DFT results

| crystal | space group | case | theory | computed band gap E_g [eV] | experiment |
|---|---|---|---|---|---|
| B1 CaSe | - | - | HSE06@PBE | 3.08 | band gap = 3.85 eV (NaCl type, single crystal, 2 K, indirect, X conduction band to Γ valence band) |
| GaAlN2 | P4/mmm | -2% axial strain in the [001] direction | HSE06@PBE | 2.45 | - |
| HfPtSi | F-43m | - | HSE06@PBE | 1.58 | - |
| chalcopyrite-type LiPN2 | - | +2% axial strain in the [100] direction | GW (G0W0 from PBEsol) | 5.37 | - |
| TaWMoIr | F-43m | - | vdW-DF-cx | 0.00 | - |
| KTaO3 | Pm-3m | +2% biaxial strain in the (001) plane, other dimensions held | r2SCAN meta-GGA | 2.44 | KTaO3 (Pm-3m): band gap = 3.5 eV (n-type) |
| Na2PtH4 | I4/mmm | +1% biaxial strain in the (001) plane | GGA-PBE | 2.17 | - |
| antifluorite Li2O | - | - | LAK | 5.98 | optical gap = 6.6 eV (optical absorption) |
| Li2Zn2AsP | P-4m2 | 1/1 SL | HSE06@PBE | 1.57 | - |
| GaBPSb | P3m1 | uniaxial strain ∥ [0001]: -4.5%, transverse dimensions constant | HSE06@PBE | 1.03 | - |
| CdZnSe2 | P-4m2 | at a pressure of 4 GPa | HSE06@PBE | 1.93 | CdZnSe2 (alloy, F-43m) at ambient pressure: band gap = 2.1 eV (experimental value quoted from Adachi's 2009 compilation) |
| Ga2InP3 | P3m1 | - | r2SCAN meta-GGA | 1.38 | - |